Q: What does GGA-PBEsol give for Re3Co3Pt2 (P-6m2)?
A: The enthalpy of formation is -0.03 eV per atom.

Task: estimate the GGA-PBEsol result for BaPd2PSb (P4mm).
Answer: enthalpy of formation -0.75 eV per atom

Task: estimate the DFT-LDA result for Ni2AgCuPd2 (Amm2) (remark: doubtful: it includes the strain energy of another functional's geometry).
Answer: enthalpy of formation 0.38 eV per atom

Q: What does DFT-LDA give for Nb4CN3 (P-3m1) (remark: doubtful: it includes the strain energy of another functional's geometry)?
A: The enthalpy of formation is -1.24 eV per atom.

Q: What does GGA-PBEsol give for MoRe3S4Te4 (R3m)?
A: The enthalpy of formation is -0.49 eV per atom.

Task: estimate the GGA-PBE result for PtAgCu2 (R-3m) (remark: doubtful: it includes the strain energy of another functional's geometry).
Answer: enthalpy of formation 0.00 eV per atom

Task: estimate the GGA-PBE result for Sr2CdTeO6 (C2/m) (remark: doubtful: it includes the strain energy of another functional's geometry).
Answer: enthalpy of formation -1.93 eV per atom

Task: estimate the r²SCAN result for wurtzite CdO.
Answer: enthalpy of formation -1.18 eV per atom
Experiment gives CdO (Fm-3m) a formation enthalpy of -254.6 kJ/mol (298 K).

Task: estimate the rev-vdW-DF2 result for CdSn5O6 (P4mm).
Answer: enthalpy of formation -1.32 eV per atom

Q: What does PET-OMAD-S (machine-learned potential) give for Cd4S2SeTe (Pmmm)?
A: The enthalpy of formation is -0.40 eV per atom.

Task: estimate the RPBE result for VWO5 (I4mm) (remark: doubtful: it includes the strain energy of another functional's geometry).
Answer: enthalpy of formation -1.94 eV per atom

Task: estimate the rev-vdW-DF2 result for NiSe (F-43m).
Answer: enthalpy of formation -0.19 eV per atom
In experiments on NiSe (phase not stated), the formation enthalpy is -14.1 kcal/mol (298 K).

Q: What does GGA-PBE give for ZrPd3Si2Ge2 (Pm)?
A: The enthalpy of formation is -0.41 eV per atom.

Task: estimate the WC result for Li2TiWO6 (P4/m) (remark: doubtful: it includes the strain energy of another functional's geometry).
Answer: enthalpy of formation -2.43 eV per atom

Q: What does SevenNet-0 (machine-learned potential) give for GeSi4C5 (R3m)?
A: The enthalpy of formation is -0.14 eV per atom.

Q: What does MACE-MPA-0 (machine-learned potential) give for In3NPAs (Cm)?
A: The enthalpy of formation is -0.01 eV per atom.

Task: estimate the GGA-PBEsol result for TaVO4 (Cmmm) (remark: not the ground state).
Answer: enthalpy of formation -2.65 eV per atom

Task: estimate the GGA-PBEsol result for Ruddlesden–Popper Ba3Zr2O7.
Answer: enthalpy of formation -3.27 eV per atom

Task: estimate the r²SCAN result for Co4Ge7Si (C2) (remark: doubtful: it includes the strain energy of another functional's geometry).
Answer: enthalpy of formation -0.06 eV per atom

Q: What does SevenNet-l3i5 (machine-learned potential) give for HfIn3N4 (Pm-3m)?
A: The enthalpy of formation is -0.14 eV per atom.

Q: What does GGA-PBEsol give for Ta4VC5 (R-3m)?
A: The enthalpy of formation is -0.63 eV per atom.

Q: What does PBE+D3(BJ) give for NaSH (P4/nmm)?
A: The enthalpy of formation is -0.76 eV per atom.
In experiments on NaSH (R-3m), the formation enthalpy is -236.4 kJ/mol, or -0.8167 eV/atom (298 K).

Q: What does PET-OMat-S (machine-learned potential) give for Co4TiAl3 (Im-3m)?
A: The enthalpy of formation is -0.58 eV per atom.

Q: What does r2SCAN+rVV10 give for TaNb3S7Te (Cm) (remark: doubtful: it includes the strain energy of another functional's geometry)?
A: The enthalpy of formation is -1.18 eV per atom.

Task: estimate the GGA-PBEsol result for Ag5CuIn2 (Pmm2).
Answer: enthalpy of formation -0.03 eV per atom

Task: estimate the r²SCAN result for ScTaAl2As2 (F222) (remark: doubtful: it includes the strain energy of another functional's geometry).
Answer: enthalpy of formation -0.43 eV per atom

Task: estimate the GGA-PBE result for Mg3Cd5O8 (Pm) (remark: doubtful: it includes the strain energy of another functional's geometry).
Answer: enthalpy of formation -1.72 eV per atom

Task: estimate the GGA-PBE result for NbSiCSn (R3m) (remark: doubtful: it includes the strain energy of another functional's geometry).
Answer: enthalpy of formation 0.38 eV per atom

Q: What does SevenNet-0 (machine-learned potential) give for HfTiO4 (I41/a)?
A: The enthalpy of formation is -3.31 eV per atom.
Measurements on HfTiO4 (orthorhombic alpha-PbO2 type, disordered, Pbcn) find a formation enthalpy of -2034 kJ/mol (powder, 298 K, oxide-melt solution calorimetry with tabulated oxide enthalpies).

Q: What does GGA-PBEsol give for Cd2Zn2Se2TeS (P3m1)?
A: The enthalpy of formation is -0.53 eV per atom.

Q: What does GGA-PBE give for InAlP2 (P-4m2)?
A: The enthalpy of formation is -0.42 eV per atom.

Task: estimate the MACE-MPA-0 (machine-learned potential) result for Ca2HfSnO6 (Amm2).
Answer: enthalpy of formation -2.86 eV per atom